Simulation summary

Rh5Cu (P4/mmm), external pressure of 16 GPa
functional: DFT-r2SCAN
lattice constant a: 2.645 Å
lattice constant c: 10.88 Å
density: 12.61 g/cm³
mean distance to the nearest neighbour: 2.589 Å
shortest distance from Cu to its first shell of neighbours: 2.551 Å
longest distance from Cu to its first shell of neighbours: 2.645 Å

ZrP2O6F2 (P-3m1)
functional: DFT (LDA)
volume: 13.0 Å³ per atom

Mo3Al5 (Fmm2)
functional: DFT-HSE06
formation energy: -0.17 eV per atom

Al4N3As (Pmm2)
functional: HSEsol
remark: without LO-TO splitting
highest zone-center phonon: 701 cm⁻¹

orthorhombic Sb2Se3 (Pnma)
functional: DFT (LDA)
remark: without LO-TO splitting
highest zone-center phonon: 215 cm⁻¹
lab value: highest zone-centre phonon 213 cm⁻¹ (at 300 K, by Raman spectroscopy, on a single crystal)

CaZrPt2Sn (I-4m2)
functional: DFT-r2SCAN
formation energy: -0.94 eV per atom

Sn9Si (I-4)
functional: DFT-r2SCAN
density of states within about 0.4 eV of the Fermi level: 0.041 states/eV per atom
highest zone-centre vibration of the computed cell: 317.2 cm⁻¹

Pb4CdSnS6 (P-3m1)
functional: LAK
remark: doubtful: it includes the strain energy of another functional's geometry
formation energy: -0.67 eV per atom

RbBaSb (P6_3/mmc)
functional: DFT-HSE06
formation energy: -0.90 eV per atom

2H-WTe2, under uniaxial strain of +0.8% in the [0001] direction
functional: DFT (LDA)
energy relative to the unstrained cell: 0.230 meV/atom
uniaxial stress, positive in tension: 0.381 GPa

Ba2CuZnGa2 (P-6m2)
functional: LDA+SOC
density of states within about 0.2 eV of the Fermi level: 0.966 states/eV per atom

WSTe (C2/m)
functional: r2SCAN+rVV10
lowest optical phonon at the zone centre (negative if imaginary): -190.1 cm⁻¹